{"compound": "Y6CuS5", "space_group": "#12", "method": "DFT (r2SCAN)", "remark": "metallic, and in good metals electrons carry most of the heat", "bulk/shear modulus ratio": 1.63, "longitudinal wave velocity [km s⁻¹]": 5.67, "transverse acoustic velocity [km s⁻¹]": 3.29, "Debye velocity [km s⁻¹]": 3.65, "θD [K]": 391, "minimum lattice thermal conductivity κ_min [W m⁻¹ K⁻¹]": 0.88}
{"compound": "Ga2Se5", "space_group": "C2/m", "method": "r²SCAN+rVV10", "bulk/shear modulus ratio": 1.49, "longitudinal wave velocity [km s⁻¹]": 2.98, "transverse acoustic velocity [km s⁻¹]": 1.77, "Debye velocity [km s⁻¹]": 1.96, "θD [K]": 200, "minimum lattice thermal conductivity κ_min [W m⁻¹ K⁻¹]": 0.43}
{"compound": "HfFePt2", "space_group": "#123", "method": "DFT (r2SCAN)", "remark": "metallic, and in good metals electrons carry most of the heat", "bulk/shear modulus ratio": 2.10, "longitudinal wave velocity [km s⁻¹]": 4.47, "transverse acoustic velocity [km s⁻¹]": 2.41, "Debye velocity [km s⁻¹]": 2.69, "θD [K]": 322, "minimum lattice thermal conductivity κ_min [W m⁻¹ K⁻¹]": 0.83}
{"compound": "NbSeS", "space_group": "#186", "method": "r²SCAN+rVV10", "bulk/shear modulus ratio": 1.56, "longitudinal wave velocity [km s⁻¹]": 4.04, "transverse acoustic velocity [km s⁻¹]": 2.37, "Debye velocity [km s⁻¹]": 2.63, "θD [K]": 284, "minimum lattice thermal conductivity κ_min [W m⁻¹ K⁻¹]": 0.64, "lab value": "NbSeS (alloy, P63/mmc): Debye temperature = 236 K (calorimetric, T^3 term of the normal-state low-temperature heat capacity)"}
{"compound": "HfCo2Ga5", "space_group": "#139", "method": "DFT (r2SCAN)", "remark": "metallic, and in good metals electrons carry most of the heat", "bulk/shear modulus ratio": 1.70, "longitudinal wave velocity [km s⁻¹]": 5.00, "transverse acoustic velocity [km s⁻¹]": 2.87, "Debye velocity [km s⁻¹]": 3.19, "θD [K]": 392, "minimum lattice thermal conductivity κ_min [W m⁻¹ K⁻¹]": 1.0}
{"compound": "AgCrF6", "space_group": "#2", "method": "r²SCAN+U", "bulk/shear modulus ratio": 1.82, "longitudinal wave velocity [km s⁻¹]": 3.47, "transverse acoustic velocity [km s⁻¹]": 1.95, "Debye velocity [km s⁻¹]": 2.17, "θD [K]": 276, "minimum lattice thermal conductivity κ_min [W m⁻¹ K⁻¹]": 0.75}
{"compound": "YbSn", "space_group": "P4/mmm", "method": "DFT (r2SCAN)", "remark": "metallic, and in good metals electrons carry most of the heat", "bulk/shear modulus ratio": 1.73, "longitudinal wave velocity [km s⁻¹]": 3.15, "transverse acoustic velocity [km s⁻¹]": 1.80, "Debye velocity [km s⁻¹]": 2.00, "θD [K]": 200, "minimum lattice thermal conductivity κ_min [W m⁻¹ K⁻¹]": 0.42}
{"compound": "Y5Mg4Au", "space_group": "#123", "method": "DFT (r2SCAN)", "remark": "metallic, and in good metals electrons carry most of the heat", "bulk/shear modulus ratio": 1.89, "longitudinal wave velocity [km s⁻¹]": 4.32, "transverse acoustic velocity [km s⁻¹]": 2.41, "Debye velocity [km s⁻¹]": 2.68, "θD [K]": 267, "minimum lattice thermal conductivity κ_min [W m⁻¹ K⁻¹]": 0.57}
{"compound": "cavoite (CaV3O7)", "method": "r²SCAN+U", "bulk/shear modulus ratio": 1.50, "longitudinal wave velocity [km s⁻¹]": 5.60, "transverse acoustic velocity [km s⁻¹]": 3.32, "Debye velocity [km s⁻¹]": 3.68, "θD [K]": 465, "minimum lattice thermal conductivity κ_min [W m⁻¹ K⁻¹]": 1.2}
{"compound": "NaLaCoWO6", "space_group": "P21", "method": "r²SCAN+U", "bulk/shear modulus ratio": 2.27, "longitudinal wave velocity [km s⁻¹]": 5.68, "transverse acoustic velocity [km s⁻¹]": 2.99, "Debye velocity [km s⁻¹]": 3.35, "θD [K]": 434, "minimum lattice thermal conductivity κ_min [W m⁻¹ K⁻¹]": 1.2}
{"compound": "La2Ni3Zn2", "space_group": "C2/m", "method": "DFT (r2SCAN)", "remark": "metallic, and in good metals electrons carry most of the heat", "bulk/shear modulus ratio": 5.14, "longitudinal wave velocity [km s⁻¹]": 3.84, "transverse acoustic velocity [km s⁻¹]": 1.51, "Debye velocity [km s⁻¹]": 1.71, "θD [K]": 188, "minimum lattice thermal conductivity κ_min [W m⁻¹ K⁻¹]": 0.52}
{"compound": "LaMgAuGa", "space_group": "#216", "method": "DFT (r2SCAN)", "remark": "metallic, and in good metals electrons carry most of the heat", "bulk/shear modulus ratio": 3.67, "longitudinal wave velocity [km s⁻¹]": 3.45, "transverse acoustic velocity [km s⁻¹]": 1.54, "Debye velocity [km s⁻¹]": 1.74, "θD [K]": 183, "minimum lattice thermal conductivity κ_min [W m⁻¹ K⁻¹]": 0.45}
{"compound": "Ba2YTi3O8", "space_group": "#123", "method": "r²SCAN+U", "remark": "metallic, and in good metals electrons carry most of the heat", "bulk/shear modulus ratio": 1.84, "longitudinal wave velocity [km s⁻¹]": 6.45, "transverse acoustic velocity [km s⁻¹]": 3.62, "Debye velocity [km s⁻¹]": 4.03, "θD [K]": 511, "minimum lattice thermal conductivity κ_min [W m⁻¹ K⁻¹]": 1.4}
{"compound": "SrCu2O4", "space_group": "#88", "method": "DFT (r2SCAN)", "bulk/shear modulus ratio": 2.59, "longitudinal wave velocity [km s⁻¹]": 5.81, "transverse acoustic velocity [km s⁻¹]": 2.93, "Debye velocity [km s⁻¹]": 3.29, "θD [K]": 428, "minimum lattice thermal conductivity κ_min [W m⁻¹ K⁻¹]": 1.2}
{"compound": "Hf3CP", "space_group": "Cmcm", "method": "DFT (r2SCAN)", "remark": "metallic, and in good metals electrons carry most of the heat", "bulk/shear modulus ratio": 1.58, "longitudinal wave velocity [km s⁻¹]": 5.23, "transverse acoustic velocity [km s⁻¹]": 3.07, "Debye velocity [km s⁻¹]": 3.40, "θD [K]": 403, "minimum lattice thermal conductivity κ_min [W m⁻¹ K⁻¹]": 1.0}
{"compound": "AgZn2InTe4", "space_group": "#121", "method": "r²SCAN+rVV10", "bulk/shear modulus ratio": 2.63, "longitudinal wave velocity [km s⁻¹]": 3.53, "transverse acoustic velocity [km s⁻¹]": 1.78, "Debye velocity [km s⁻¹]": 1.99, "θD [K]": 189, "minimum lattice thermal conductivity κ_min [W m⁻¹ K⁻¹]": 0.40}
{"compound": "LuNiBC", "space_group": "#129", "method": "DFT (r2SCAN)", "remark": "metallic, and in good metals electrons carry most of the heat", "bulk/shear modulus ratio": 1.69, "longitudinal wave velocity [km s⁻¹]": 5.83, "transverse acoustic velocity [km s⁻¹]": 3.35, "Debye velocity [km s⁻¹]": 3.73, "θD [K]": 493, "minimum lattice thermal conductivity κ_min [W m⁻¹ K⁻¹]": 1.4}
{"compound": "LaCoSn3", "space_group": "I4mm", "method": "DFT (r2SCAN)", "remark": "metallic, and in good metals electrons carry most of the heat", "bulk/shear modulus ratio": 2.21, "longitudinal wave velocity [km s⁻¹]": 4.04, "transverse acoustic velocity [km s⁻¹]": 2.15, "Debye velocity [km s⁻¹]": 2.40, "θD [K]": 248, "minimum lattice thermal conductivity κ_min [W m⁻¹ K⁻¹]": 0.56}
{"compound": "ZrRhIr2", "space_group": "#123", "method": "DFT (r2SCAN)", "remark": "metallic, and in good metals electrons carry most of the heat", "bulk/shear modulus ratio": 1.78, "longitudinal wave velocity [km s⁻¹]": 5.49, "transverse acoustic velocity [km s⁻¹]": 3.11, "Debye velocity [km s⁻¹]": 3.46, "θD [K]": 415, "minimum lattice thermal conductivity κ_min [W m⁻¹ K⁻¹]": 1.1}
{"compound": "La6NiSn2", "space_group": "#189", "method": "DFT (r2SCAN)", "remark": "metallic, and in good metals electrons carry most of the heat", "bulk/shear modulus ratio": 2.31, "longitudinal wave velocity [km s⁻¹]": 3.22, "transverse acoustic velocity [km s⁻¹]": 1.68, "Debye velocity [km s⁻¹]": 1.88, "θD [K]": 178, "minimum lattice thermal conductivity κ_min [W m⁻¹ K⁻¹]": 0.37}
{"compound": "C13H13N3O4", "space_group": "#7", "method": "r²SCAN+rVV10", "bulk/shear modulus ratio": 3.19, "longitudinal wave velocity [km s⁻¹]": 3.86, "transverse acoustic velocity [km s⁻¹]": 1.81, "Debye velocity [km s⁻¹]": 2.04, "θD [K]": 292, "minimum lattice thermal conductivity κ_min [W m⁻¹ K⁻¹]": 0.96}
{"compound": "La2Al2I", "space_group": "P63/mmc", "method": "r²SCAN+rVV10", "remark": "metallic, and in good metals electrons carry most of the heat", "bulk/shear modulus ratio": 1.43, "longitudinal wave velocity [km s⁻¹]": 4.44, "transverse acoustic velocity [km s⁻¹]": 2.67, "Debye velocity [km s⁻¹]": 2.95, "θD [K]": 285, "minimum lattice thermal conductivity κ_min [W m⁻¹ K⁻¹]": 0.57}
{"compound": "NiTi2O5", "space_group": "C2/c", "method": "r²SCAN+U", "bulk/shear modulus ratio": 2.26, "longitudinal wave velocity [km s⁻¹]": 8.12, "transverse acoustic velocity [km s⁻¹]": 4.28, "Debye velocity [km s⁻¹]": 4.79, "θD [K]": 652, "minimum lattice thermal conductivity κ_min [W m⁻¹ K⁻¹]": 1.9}
{"compound": "Fr2Te", "space_group": "#225", "method": "r²SCAN+rVV10", "bulk/shear modulus ratio": 3.32, "longitudinal wave velocity [km s⁻¹]": 1.77, "transverse acoustic velocity [km s⁻¹]": 0.82, "Debye velocity [km s⁻¹]": 0.92, "θD [K]": 70, "minimum lattice thermal conductivity κ_min [W m⁻¹ K⁻¹]": 0.12}
{"compound": "KAuO2", "space_group": "#47", "method": "DFT (r2SCAN)", "bulk/shear modulus ratio": 2.25, "longitudinal wave velocity [km s⁻¹]": 3.59, "transverse acoustic velocity [km s⁻¹]": 1.90, "Debye velocity [km s⁻¹]": 2.12, "θD [K]": 251, "minimum lattice thermal conductivity κ_min [W m⁻¹ K⁻¹]": 0.65}
{"compound": "BaAl2As2", "space_group": "P21/c", "method": "r²SCAN+rVV10", "bulk/shear modulus ratio": 1.58, "longitudinal wave velocity [km s⁻¹]": 4.34, "transverse acoustic velocity [km s⁻¹]": 2.54, "Debye velocity [km s⁻¹]": 2.82, "θD [K]": 284, "minimum lattice thermal conductivity κ_min [W m⁻¹ K⁻¹]": 0.60}
{"compound": "MgIn2P2", "space_group": "#194", "method": "DFT (r2SCAN)", "remark": "metallic, and in good metals electrons carry most of the heat", "bulk/shear modulus ratio": 1.80, "longitudinal wave velocity [km s⁻¹]": 4.89, "transverse acoustic velocity [km s⁻¹]": 2.77, "Debye velocity [km s⁻¹]": 3.08, "θD [K]": 323, "minimum lattice thermal conductivity κ_min [W m⁻¹ K⁻¹]": 0.72}
{"compound": "BaSrCa4", "space_group": "F-43m", "method": "DFT (r2SCAN)", "remark": "metallic, and in good metals electrons carry most of the heat", "bulk/shear modulus ratio": 1.47, "longitudinal wave velocity [km s⁻¹]": 3.69, "transverse acoustic velocity [km s⁻¹]": 2.20, "Debye velocity [km s⁻¹]": 2.43, "θD [K]": 195, "minimum lattice thermal conductivity κ_min [W m⁻¹ K⁻¹]": 0.33}
{"compound": "BaCu2", "space_group": "#191", "method": "DFT (r2SCAN)", "remark": "metallic, and in good metals electrons carry most of the heat", "bulk/shear modulus ratio": 2.06, "longitudinal wave velocity [km s⁻¹]": 3.45, "transverse acoustic velocity [km s⁻¹]": 1.87, "Debye velocity [km s⁻¹]": 2.09, "θD [K]": 214, "minimum lattice thermal conductivity κ_min [W m⁻¹ K⁻¹]": 0.47}
{"compound": "W2O2(PO4)(P2O7)", "space_group": "#2", "method": "r²SCAN+U", "bulk/shear modulus ratio": 1.20, "longitudinal wave velocity [km s⁻¹]": 4.22, "transverse acoustic velocity [km s⁻¹]": 2.65, "Debye velocity [km s⁻¹]": 2.92, "θD [K]": 357, "minimum lattice thermal conductivity κ_min [W m⁻¹ K⁻¹]": 0.90}
{"compound": "Sr6PdZn5", "space_group": "#65", "method": "DFT (r2SCAN)", "remark": "metallic, and in good metals electrons carry most of the heat", "bulk/shear modulus ratio": 1.83, "longitudinal wave velocity [km s⁻¹]": 3.38, "transverse acoustic velocity [km s⁻¹]": 1.90, "Debye velocity [km s⁻¹]": 2.11, "θD [K]": 206, "minimum lattice thermal conductivity κ_min [W m⁻¹ K⁻¹]": 0.43}
{"compound": "Mg3Hf2Ni2", "space_group": "#65", "method": "DFT (r2SCAN)", "remark": "metallic, and in good metals electrons carry most of the heat", "bulk/shear modulus ratio": 1.68, "longitudinal wave velocity [km s⁻¹]": 4.31, "transverse acoustic velocity [km s⁻¹]": 2.48, "Debye velocity [km s⁻¹]": 2.76, "θD [K]": 309, "minimum lattice thermal conductivity κ_min [W m⁻¹ K⁻¹]": 0.73}